Calculated properties

[GGA-PBEsol] CsCdBr3 (10-10) (No. 194), thickness t = 19.8 Å: calculated lowest direct bandgap = 2.930 eV; vs observed: bulk CsCdBr3 (P63/mmc): optical gap = 4.1 eV (experimental value quoted from earlier work)
[GGA-PBE] GaAl2PAs2 (Imm2): calculated lowest direct bandgap = 1.528 eV
[WC] wurtzite MgS (P63mc): calculated lowest direct bandgap = 3.203 eV
[GGA-PBEsol] fergusonite YNbO4: calculated lowest direct bandgap = 3.743 eV; vs observed: band gap = 4.55 eV (monoclinic fergusonite, powder, UV-vis diffuse reflectance)
[HSEsol] In2GaSbAs2 (11-20) (No. 156), thickness t = 8.8 Å: calculated lowest direct bandgap = 1.347 eV
[HSE06@PBE] MgZnO2 (11-20) (No. 166), thickness t = 5.9 Å: calculated lowest direct bandgap = 2.846 eV; vs observed: MgZnO2 (alloy, P63mc): band gap = 4.5 eV (film)
[PBE0+D3(BJ)] Y2ScInN4 (100) (No. 119), thickness t = 4.8 Å: calculated lowest direct bandgap = 2.621 eV
[PW91] Si3N4, film with its surfaces parallel to the (0001) planes, approx. thickness 7 Å, Sb instead of the outermost N: calculated lowest direct bandgap = 1.544 eV
[revTPSS] YAlN2 (11-20) (No. 166), thickness t = 9.6 Å: calculated lowest direct bandgap = 1.615 eV
[rev-vdW-DF2] SiC (R-3m): calculated lowest direct bandgap = 2.044 eV; vs observed: SiC (3C, F-43m): smallest direct gap = 5.8 eV (X5v-X1c critical point transition, assigned with band calculation, reflectivity)
[GGA-PBEsol] Sn2SiGe3 (11-20) (No. 156), hydrogen-terminated film, 6.3 Å thick: calculated lowest direct bandgap = 1.417 eV
[HSEsol] MgSiO3, film with its surfaces parallel to the (100) planes, thickness ≈ 12 Å, indices referred to the ordered cell, S substituted for the outermost O: calculated lowest direct bandgap = 3.682 eV
[LDA] 2H-WSSe: calculated lowest direct bandgap = 1.627 eV; vs observed: WSSe (alloy, P63/mmc): optical gap = 1.77 eV (1 layer, micro-photoluminescence peak)
[HSE06@PBE] InGaN2 (010) (No. 26), thickness t = 17.5 Å: calculated lowest direct bandgap = 1.445 eV; vs observed: In0.5Ga0.5N (alloy, wurtzite, P63mc): band gap = 1.75 eV (film, 295 K, optical absorption)
[LDA] Si2GeN4 (010) (No. 11), thickness t = 7.4 Å: calculated lowest direct bandgap = 0.970 eV
[PBE+D3(BJ)] 1T-HfSe2 (No. 164), two-dimensional structure, 4-layer: calculated lowest direct bandgap = 1.384 eV; vs observed: bulk HfSe2 (1T, P-3m1): smallest direct gap = 2.02 eV (reflectivity)